Computed values

With BLYP, we obtain for NiPtTi2Ge2 [R3m, #160] a direction-averaged hole mass mh (harmonic mean) of 1.014 m_e.
Calculations on an ordered Sc0.5Ga0.5N(11-20) slab [P3m1, #156] (5.1 Å film) with LDA yield a theoretical direct band gap of 1.512 eV.
With PBE, we obtain for ordered NbMoSe2.5S0.5 [Pm, #6] a V/N of 19.5 Å³ per atom.
With PBEsol, we obtain for an ordered Sn0.5Ge0.5(110) slab [F-43m, #216] (4.4 Å film, hydrogen-capped) an EA of 3.54 eV.
Calculations on Zn4MgS2O3 [Cm, #8] with r2SCAN yield an E_f of -1.51 eV atom⁻¹.
With LDA, we obtain for the (10-11) surface of akimotoite (MgSiO3) [R-3] (15.6 Å film) a surface energy of 2.05 J m⁻².
Calculations on Ga3Al2As4Sb [Imm2] with PET-OMAD-S (machine-learned potential) yield an incompressibility of 60 GPa.
Calculations on ordered Mg0.5Cd0.25Zn0.25O [P3m1, #156] with MACE-MPA-0+D3(BJ) (machine-learned potential) yield a second-order elastic constant C44 of 24.78 GPa, a Poisson's ratio νH in the Hill approximation of 0.379, a longitudinal acoustic velocity (polycrystalline average) of 5.803 km/s, a transverse acoustic velocity vT in polycrystalline form of 2.566 km/s and a θD from elastic constants of 366.6 K.
With PBE, we obtain for the (10-10) surface of Zr2TiN3 [P-3m1] (5.5 Å film) an E_vac − EF of 3.60 eV.
Calculations on an ordered Mg0.5Zn0.5O(10-10) slab [R-3m, #166] (5.2 Å film) with PBE0@PBE yield an EA of 2.78 eV.
Measurements on MgCl2 (P-3m1) find a = 3.641, c = 5.927 Å (diffraction). Measurements on MgCl2 (hexagonal, R-3m) find a density of 2.325 g/cm³ (observed). With PBE+D3(BJ), we obtain for beta-MgCl2 [P-3m1] a lattice constant a of 3.623 Å, a cell length c of 5.857 Å, a density of 2.374 g/cm^3, a mean nearest-neighbor separation of 2.504 Å and a mean separation ⟨d⟩ between magnesium and its 6 closest neighbors of 2.504 Å.
Calculations on a hexagonal iron germanide(10-10) slab (14.3 Å film) with PBE yield a surface energy of 1.45 J m⁻².